{"formula": "inverse perovskite Eu₃OSn", "xc": "r²SCAN", "volume [Å³ per atom]": 25.1}
{"formula": "Ca4Ga3Ge", "sg": "Pmm2", "xc": "r²SCAN", "volume [Å³ per atom]": 25.9}
{"formula": "GaO₂Pb", "sg": "R-3m, no. 166", "xc": "r²SCAN", "volume [Å³ per atom]": 14.1}
{"formula": "La₂Mg₂Sb₃", "sg": "C2/m, no. 12", "xc": "r2SCAN+rVV10", "volume [Å³ per atom]": 29.6}
{"formula": "ordered Mg₀.₂₅Zn₀.₇₅Se", "sg": "I-42m, no. 121", "xc": "HSE06", "volume [Å³ per atom]": 23.9}
{"formula": "AsCu₃S₃Se", "sg": "Cm, no. 8", "xc": "HSE06", "volume [Å³ per atom]": 19.2}
{"formula": "AsCu₃", "sg": "I-43d, no. 220", "xc": "PBEsol", "volume [Å³ per atom]": 13.4, "measured": "volume 13.91 Å³/atom (diffraction)"}
{"formula": "ordered Mg₀.₂₅Zn₀.₇₅O", "sg": "Cm, no. 8", "xc": "r²SCAN", "volume [Å³ per atom]": 11.8}
{"formula": "Pd₂PoSb", "sg": "P-6m2, no. 187", "xc": "r2SCAN+rVV10", "volume [Å³ per atom]": 21.9}
{"formula": "BaO₃Sc", "sg": "Pm-3m, no. 221", "xc": "PBEsol", "volume [Å³ per atom]": 14.2}
{"formula": "Ba₁₅GeHf₁₆O₄₈", "sg": "R3m, no. 160", "xc": "PBEsol", "volume [Å³ per atom]": 14.4}
{"formula": "MgZnSnO4", "sg": "P4122", "xc": "r2SCAN+rVV10", "volume [Å³ per atom]": 11.4}
{"formula": "Ga₂NiZr₆", "sg": "P-62m, no. 189", "xc": "r²SCAN", "volume [Å³ per atom]": 19.9}
{"formula": "Ge₃SeTe₄Y₈", "sg": "R-3m, no. 166", "xc": "r2SCAN+rVV10", "volume [Å³ per atom]": 27.1}
{"formula": "GaMnPt₅", "sg": "P4/mmm, no. 123", "xc": "r²SCAN", "volume [Å³ per atom]": 15.7}
{"formula": "CaCN2", "sg": "R-3m", "xc": "r2SCAN+rVV10", "volume [Å³ per atom]": 14.3, "measured": "volume 14.54 Å³/atom (diffraction)"}
{"formula": "Lu₂O₅Zr", "sg": "P-1, no. 2", "xc": "HSEsol", "volume [Å³ per atom]": 12.8}
{"formula": "Ba₈In₈O₁₉", "sg": "Cm, no. 8", "xc": "r²SCAN", "volume [Å³ per atom]": 17.4}
{"formula": "Ge₃Mg₂O₈", "sg": "P6₃mc, no. 186", "xc": "r2SCAN+rVV10", "volume [Å³ per atom]": 10.2}
{"formula": "Br₄GeMn", "sg": "C2/m, no. 12", "xc": "r2SCAN+rVV10", "volume [Å³ per atom]": 28.0}
{"formula": "CaO₆V₃", "sg": "P2₁/c, no. 14", "xc": "r2SCAN+U", "volume [Å³ per atom]": 10.8}
{"formula": "Eu₂Si", "sg": "Pnma, no. 62", "xc": "r²SCAN", "volume [Å³ per atom]": 28.9, "measured": "volume 30.87 Å³/atom (diffraction)"}
{"formula": "A15 SnTa₃", "xc": "r²SCAN", "volume [Å³ per atom]": 18.5, "measured": "volume 18.36 Å³/atom (diffraction)"}
{"formula": "ordered Hg₀.₅Zn₀.₅Se", "sg": "I-42d, no. 122", "xc": "r²SCAN", "volume [Å³ per atom]": 25.8}